First-principles data

* ScAlN2 (C2/m): DFT (LDA) mean atomic volume 9.6 Å3/atom
* Mo<sub>2</sub>WAl (P2/m, No. 10), (100)-plane biaxial strain: -1.6%: DFT-r2SCAN mean atomic volume 15.2 Å3/atom
* SnPbO<sub>2</sub> (Pma2, No. 28), (001)-plane biaxial strain: +2%: DFT (LDA) mean atomic volume 18.0 Å3/atom
* OsLiSi<sub>2</sub>O<sub>6</sub> (Fm-3m, No. 225): DFT-r2SCAN mean atomic volume 10.9 Å3/atom
* ordered In<sub>0.25</sub>Ga<sub>0.75</sub>Sb (Amm2, No. 38): PET-OMat-S (machine-learned potential) mean atomic volume 31.7 Å3/atom
* Ti<sub>2</sub>MgS<sub>2</sub>Se<sub>2</sub> (C2/m, No. 12): SevenNet-0 (machine-learned potential) mean atomic volume 19.3 Å3/atom
* W<sub>4</sub>VGe<sub>3</sub>Si<sub>7</sub> (Cm, No. 8): PET-OMat-S (machine-learned potential) mean atomic volume 14.0 Å3/atom
* Al3NO3 (R-3m), -1% uniaxial strain along [0001]: DFT-PBE mean atomic volume 9.3 Å3/atom
* ordered NiGe<sub>0.25</sub>Si<sub>0.75</sub> (R3, No. 146), (0001)-plane biaxial strain: +1.5%: DFT-PBEsol mean atomic volume 11.7 Å3/atom
* cubic ZrBaO<sub>3</sub> (Pm-3m, No. 221): PET-MAD-S 1.6 (machine-learned potential) mean atomic volume 14.8 Å3/atom [lab value: volume 14.73 Å³/atom (diffraction)]
* AlScGaInO<sub>6</sub> (R3, No. 146): MACE-MPA-0 (machine-learned potential) mean atomic volume 10.9 Å3/atom
* PtSn<sub>3</sub>S<sub>6</sub>Se<sub>2</sub> (Cm, No. 8), pressure: 2 GPa: PET-MAD-S 1.6+D3(BJ) (machine-learned potential) mean atomic volume 21.4 Å3/atom